Computed values

| compound | space group | system | method | remark | result | measured |
|---|---|---|---|---|---|---|
| ScBa2NbO6 | P4/mmm | +4.5% biaxial strain in the (001) plane | PET-MAD-S 1.6 (machine-learned potential) | - | E_strain 51.17 meV/atom; average in-plane stress (σxx + σyy)/2 (tensile > 0) 12.11 GPa | - |
| In2GaAl3N6 | Cm | - | revTPSS | - | theoretical Eg (direct) 1.614 eV | - |
| monoclinic O10 Sb1 Ta3 | Pm | ε = +1.6% along [100], all other strain components zero | HSE06@PBE | - | theoretical Eg (direct) 3.931 eV | - |
| monoclinic Bi1 Sb1 Te3 | Cm | - | r2SCAN | doubtful: it includes the strain energy of another functional's geometry | formation energy per atom -0.11 eV atom⁻¹ | - |
| orthorhombic I3 In1 Tl2 | Cmmm | pressurized to 1.5 GPa | PBEsol | - | electron effective mass 0.25 m₀ | - |
| calcite-type magnesium carbonate | - | +1.2% uniaxial deformation along [112̄0] | PET-OMat-S (machine-learned potential) | - | E_strain 0.935 meV/atom; uniaxial stress σ (positive in tension) 2.502 GPa | - |
| cubic Cu1 Ru1 | Pm3̄m | - | PET-OMat-S (machine-learned potential) | - | modulus of rigidity (Hill average) 67.61 GPa; Young's modulus (Voigt–Reuss–Hill average) 183.2 GPa; C11 229.0 GPa; C12 200.4 GPa; C44 163.2 GPa; VRH Poisson's ratio 0.355 | - |
| ordered GaSe₀.₅S₀.₅ | - | 2D sheet, strained +2% along both in-plane axes | HSE06@PBE | - | theoretical VBM–CBM gap 2.39 eV | - |
| TiSSe | - | sheet | GFN1-xTB (tight binding) | - | density of electronic states g(E) within roughly 0.2 eV on either side of the Fermi level 0.319 states/eV per atom | - |
| monoclinic B2 Ga2 N3 P1 | Cm | - | PBE | - | volume 10.4 Å³/atom | - |
| orthorhombic ordered NbAs₀.₅P₀.₅ | Imm2 | biaxially strained by -0.75% in the (001) plane | WC | - | density of electronic states g(E) within roughly 0.2 eV on either side of the Fermi level 0.182 states/eV per atom | - |
| Sr2FeB2O6 | P21/c | - | r2SCAN | - | largest local spin magnetic moment μ_spin 3.650 μB | - |
| TlGaS2 | P-6m2 | - | HSE06@PBE | - | theoretical Eg (direct) 1.105 eV | TlGaS2 (monoclinic, C2/c): smallest direct gap 2.62 eV (single crystal, low temperature, exciton peak plus estimated exciton binding energy, exciton absorption) |
| tetragonal O2 Sn1 Zn1 | P4mm | - | PBE+D3 | - | theoretical VBM–CBM gap 1.46 eV | - |
| monoclinic Mg3 O7 Zn4 | Cm | ordered Cm structure with 52% unlike-atom pairs | rigid-ion Morse (force field) | - | relative energy taking the Cm atomic ordering with 48% unlike-species pairs as zero -0.063 meV/atom | - |
| Al2PAs | R3m | on the lattice of Ga2PAs | PBE | - | C33 147.0 GPa; C44 39.16 GPa; VRH Poisson's ratio 0.243; polycrystalline P-wave velocity 6.633 km/s; polycrystalline shear wave velocity 3.866 km/s; Debye temperature (elastic) 452.6 K | - |
| rhombohedral ordered Ge₀.₅Sn₀.₅C | R3m | +2.4% uniaxial deformation along [0001] | r2SCAN | - | density of electronic states g(E) within roughly 0.2 eV on either side of the Fermi level 0.075 states/eV per atom | - |
| 2H-zinc sulfide | - | - | PBE | - | C33 131.3 GPa; C44 27.47 GPa; VRH Poisson's ratio 0.293; polycrystalline P-wave velocity 5.263 km/s; polycrystalline shear wave velocity 2.846 km/s; Debye temperature (elastic) 347.6 K | C33 138 GPa (single crystal, ultrasonic), C44 28 GPa (single crystal, ultrasonic), Poisson's ratio 0.31 (single crystal); ZnS (F-43m): longitudinal speed of sound 5.4 km/s (from the elastic moduli and density), transverse speed of sound 2.776 km/s (295 K, Voigt-Reuss-Hill average of measured elastic constants); ZnS (cubic, F-43m): Debye temperature 315 K (300 K) |
| monoclinic Al2 Co2 Ti3 | C2/m | (001) in-plane biaxial strain of +1.5%, no out-of-plane cell relaxation | PBEsol | - | density of electronic states g(E) within roughly 0.2 eV on either side of the Fermi level 0.927 states/eV per atom; E_strain 6.482 meV/atom; average in-plane stress (σxx + σyy)/2 (tensile > 0) 4.742 GPa | - |
| monoclinic aluminum niobate | P2/c | - | PBE | doubtful: it includes the strain energy of another functional's geometry | formation energy per atom -2.77 eV atom⁻¹ | - |
| trigonal ordered MoS₀.₅SeTe₀.₅ | P3m1 | biaxially strained by -0.8% in the (0001) plane | LDA | - | volume 19.6 Å³/atom | - |
| 2H-WSSe | P6₃mc | - | GW (G0W0 from PBEsol) | - | theoretical VBM–CBM gap 1.13 eV | WSSe (P3m1): optical gap 1.89 eV (film, 1 layer, 4 K, reflectance contrast and photoluminescence) |
| tetragonal Ti1 V1 Zn6 | P4/mmm | +0.5% uniaxial deformation along [110] | PW91 | - | density of electronic states g(E) within roughly 0.2 eV on either side of the Fermi level 0.665 states/eV per atom | - |
| triclinic Cs2 Li2 O4 Si1 | P1̄ | biaxially strained by -3.6% in the (100) plane | PET-OMat-S+D3(BJ) (machine-learned potential) | - | volume 15.2 Å³/atom | - |
| orthorhombic ordered Hf₀.₅Ti₀.₅GeSi | F222 | (010) in-plane biaxial strain of +1.6%, no out-of-plane cell relaxation | CHGNet 0.3.0 (machine-learned potential) | - | E_strain 6.599 meV/atom; average in-plane stress (σxx + σyy)/2 (tensile > 0) 3.513 GPa | - |
| orthorhombic Co3 Fe4 Pt1 | Cmmm | - | r2SCAN | - | magnetic moment 2.29 μB per atom | - |
| Br4 Cl1 Ge4 N1 | - | 2D sheet | LDA | doubtful | VBM depth below vacuum 5.85 eV | - |
| rocksalt sodium fluoride | Fm3̄m | - | PET-MAD-S 1.6 (machine-learned potential) | - | volume 12.1 Å³/atom | volume 12.49 Å³/atom (341 K, diffraction) |
| orthorhombic ordered W₀.₅Mo₀.₅O₃ | Imma | +2.4% uniaxial deformation along [001] | LDA | - | a 7.425 Å; cell length b 7.426 Å; unit-cell parameter c 8.006 Å; density 5.654 g/cm^3; mean nearest-neighbor separation 1.807 Å; shortest center-to-vertex distance in the W coordination polyhedron 1.744 Å | - |
| monoclinic Ag11 Cu1 Sn4 | Pm | (001) in-plane biaxial strain of -3%, no out-of-plane cell relaxation | SevenNet-0 (machine-learned potential) | - | E_strain 19.41 meV/atom; average in-plane stress (σxx + σyy)/2 (tensile > 0) -5.971 GPa | - |
| hexagonal Bi1 Hg2 K2 Sb1 | P6̄m2 | - | MACE-MPA-0+D3(BJ) (machine-learned potential) | doubtful: it relaxed to a cell whose proportions differ from the given one's by over 8% | volume 33.0 Å³/atom | - |
| trigonal ordered W₀.₂₅Mo₀.₇₅S₀.₇₅Se₁.₂₅ | P3m1 | biaxially strained by +0.8% in the (0001) plane | rev-vdW-DF2 | doubtful: the gap is so narrow that the bands may be inverted | hole eff. mass (directional harmonic avg.) 0.877 m₀ | - |